| Compound | Symmetry | Method | Atomic volume [A^3/atom] | lab value |
|---|---|---|---|---|
| intermetallic TaW3 | Cm, no. 8 | r2SCAN meta-GGA | 16 | - |
| intermetallic Ca8Ni2Ag | P-1, no. 2 | r2SCAN meta-GGA | 32 | - |
| intermetallic FePd12Sn3 | P4/mmm, no. 123 | r2SCAN meta-GGA | 16 | - |
| intermetallic Ba2Mg4ZnGa3 | P-4m2, no. 115 | r2SCAN meta-GGA | 26 | - |
| RaH2F4 | Fddd, no. 70 | r2SCAN meta-GGA | 16 | - |
| lanthanum nickel osmium bromide La6NiOs2Br3 | C2/m, no. 12 | r2SCAN+rVV10 | 29 | - |
| intermetallic YSc2Ga9 | P4/mmm, no. 123 | r2SCAN meta-GGA | 18 | - |
| Rb2AsP2 | Fmmm, no. 69 | r2SCAN+rVV10 | 32 | - |
| Ca2Ni12Ge7 | P-6 | r2SCAN meta-GGA | 14 | - |
| barium scandium rhenium oxide Ba4ScRe2O12 | R-3m, no. 166 | r2SCAN meta-GGA | 14 | - |
| C4H8N3O3P | P21, no. 4 | r2SCAN+rVV10 | 9 | volume 9.84 Å³/atom (273 K, diffraction) |
| intermetallic V12FeGa3 | Pmmm, no. 47 | r2SCAN meta-GGA | 13 | - |